Calculated properties

GFN1-xTB (tight binding) gives SnCSi6 [P-42m, #111] (under uniaxial strain of +2.25% in the [001] direction) an energy difference ΔE with respect to the unstrained lattice of 2.422 meV atom⁻¹ and a uniaxial normal stress (compression negative) of 1.766 GPa.
PBE predicts that Ba2SrTi3O9 [Amm2, #38] has a calculated Eg^dir of 2.294 eV.
r²SCAN gives Pb3CdSnS5 [I4mm, #107] a calculated E_gap of 0.28 eV.
PBE+U predicts that CsTl2FeF6 [Fm-3m, #225] has a lattice parameter a of 9.489 angstrom.
LDA gives ordered AgIn0.5Ga0.5Te2 [Fmm2, #42] a crystallographic density Dx of 6.199 g/cc and a nearest-neighbor distance averaged over all atoms of 2.669 angstrom.
PBEsol predicts that VNbO4 [I-4m2] (+1% biaxial strain in the (001) plane) has a lattice parameter a of 3.895 angstrom, a c-axis length of 9.449 angstrom, a crystallographic density Dx of 4.814 g/cc, a nearest-neighbor distance averaged over all atoms of 1.980 angstrom, a shortest bond length from V to its first coordination sphere of 1.981 angstrom and a distance from vanadium to the furthest atom in its first coordination sphere of 2.011 angstrom.
r²SCAN gives TiMoVN3 [Imm2, #44] (under 6 GPa pressure) a mean atomic volume of 9.3 Å³ per atom.
LDA gives Fe [Im-3m, #229] (remark: doubtful) an elastic tensor component C12 of 200.0 GPa. When Fe (Im-3m) is measured, the C12 is 141 GPa (α, bcc, single crystal, 298 K).
PBE predicts that In2AlP2Sb [Imm2, #44] has a calculated Eg^dir of 0.168 eV.
r²SCAN gives a freestanding sheet of NiCl2 (biaxial strain ε∥ = +2.4%) a lowest zone-center optical phonon frequency (negative if imaginary) of 165.8 1/cm.
MACE-MPA-0 (machine-learned potential) gives Cr2WVN4 [P3m1, #156] (remark: without LO-TO splitting) a maximum zone-center phonon frequency (no LO-TO splitting) of 551 1/cm.
PBE+D3(BJ) gives CaSn2ZnO4 [I4mm, #107] (+2% (001) biaxial strain) a lattice parameter a of 5.669 angstrom, a c-axis length of 8.835 angstrom, a crystallographic density Dx of 4.759 g/cc, a nearest-neighbor distance averaged over all atoms of 2.106 angstrom, a shortest bond length from Zn to its first coordination sphere of 2.015 angstrom and a distance from zinc to the furthest atom in its first coordination sphere of 2.015 angstrom.
PBEsol gives AlBN2 [R3m, #160] (-2% (0001) biaxial strain) (remark: without LO-TO splitting) a maximum zone-center phonon frequency (no LO-TO splitting) of 1029 1/cm.
PBE gives RbAlSiO4 [P63] (remark: doubtful) a directionally averaged hole effective mass (harmonic mean) of 1.866 m₀.
PET-OMat-S (machine-learned potential) predicts that beta-LaSc3B4O12 [R32, #155] (under uniaxial strain of -1% in the [1-100] direction) has an energy difference ΔE with respect to the unstrained lattice of 0.439 meV atom⁻¹ and a uniaxial normal stress (compression negative) of -1.320 GPa.
PBE predicts that Tb2CrGa6Ge2 [P4/mmm, #123] has a lattice parameter a of 4.263 angstrom and a c-axis length of 11.59 angstrom.
PBE predicts that chalcopyrite AgAlSe2 has a mean atomic volume of 25.3 Å³ per atom. Experimentally, AgAlSe2 (I-42d) has a volume of 23.83 Å³/atom (diffraction).
PET-OMat-S (machine-learned potential) predicts that Ti5CN4 [R-3m, #166] (-1% (11-20) biaxial strain) has a mean atomic volume of 9.6 Å³ per atom.
PBE predicts that hcp Li (under uniaxial strain of +1% in the [11-20] direction) has a density of states within about 0.2 eV of the Fermi energy of 0.493 states/eV per atom, an average Fermi velocity of 7.627 10⁵ m/s, an energy difference ΔE with respect to the unstrained lattice of 0.100 meV atom⁻¹ and a uniaxial normal stress (compression negative) of 0.031 GPa.
PBEsol predicts that YVAl6 [Fmm2, #42] has a lattice parameter a of 5.638 angstrom, a b-axis lattice constant of 5.639 angstrom, a c-axis length of 16.80 angstrom, a crystallographic density Dx of 3.752 g/cc and a nearest-neighbor distance averaged over all atoms of 2.749 angstrom.
r²SCAN predicts that C11b NbSi2 [I4/mmm] has a ΔHf of -0.42 eV atom⁻¹. As measured, NbSi2 (P6222) has a formation enthalpy of -32.1 kcal/mol (298 K).
PBE gives Li2VNbO6 [R-3, #148] a mean atomic volume of 10.1 Å³ per atom.
LDA predicts that VTa2NbC4 [Pmm2, #25] (under uniaxial strain of -2.25% in the [100] direction) has an energy difference ΔE with respect to the unstrained lattice of 8.561 meV atom⁻¹ and a uniaxial normal stress (compression negative) of -11.71 GPa.
PBE gives Ni3Cd3Te4 [Pm, #6] ((010) plane strained biaxially by -2.4%, remaining dimensions unchanged) a density of states within about 0.2 eV of the Fermi energy of 0.473 states/eV per atom.